{"compound": "(0001) Pd₂GaSn₃ surface", "space_group": "R-3m", "method": "r²SCAN", "surface energy [J/m2]": 0.5}
{"compound": "Li₂WN₂", "space_group": "P6₃/mmc", "method": "r²SCAN", "density [g/cm³]": 8.61, "cohesive energy [eV/atom]": 4.94}
{"compound": "(11-1) VO₂ surface", "space_group": "P2₁/c", "method": "r²SCAN+rVV10", "surface energy [J/m2]": 0.8}
{"compound": "(100) SmTaON₂ surface", "space_group": "P2₁2₁2₁", "method": "the study of adsorption in HSE06+D4 (starting from r²SCAN's structures)", "adsorption energy of CO by HSE06+D4 [eV]": -1.70}
{"compound": "Ni₃Cu₇Ge₂", "space_group": "P-3m1", "method": "r²SCAN", "net moment [μB/atom]": 0.0}
{"compound": "Fe₃Rh₂Ga", "space_group": "P4/mmm", "method": "r²SCAN", "energy of formation [eV/atom]": -0.4}
{"compound": "Cu₂W₄O₁₃", "space_group": "P-1", "method": "r²SCAN", "shear modulus [GPa]": 23, "Young's modulus [GPa]": 59}
{"compound": "MgBeSi2N4", "space_group": "Pc", "system": "(010) surface", "method": "r²SCAN+rVV10", "surface energy [J/m2]": 2.5}
{"compound": "CsLaTe₂", "space_group": "Pmmn", "method": "r²SCAN+rVV10", "shear modulus [GPa]": 10, "Young's modulus [GPa]": 27}
{"compound": "GdLuO3", "space_group": "R-3", "method": "an estimate of Ce³⁺'s light (PBEsol ΔSCF and a learned potential's force constants, scaled to measurement)", "estimated energy of Ce³⁺'s 5d-4f emission [eV]": 2.73}
{"compound": "HfZr4Ge3", "space_group": "I4/mcm", "system": "(101) surface", "method": "r²SCAN", "work function [eV]": 3.6}
{"compound": "Sc3Hf6Ti3AsTe23", "space_group": "P31m", "system": "(0001) surface", "method": "the study of adsorption in HSE06+D4 (starting from r²SCAN's structures)", "adsorption energy of COOH by HSE06+D4 [eV]": -1.11, "adsorption energy of HCOO by HSE06+D4 [eV]": -0.93, "adsorption energy of COOH less that of HCOO by HSE06+D4 [eV]": -0.18}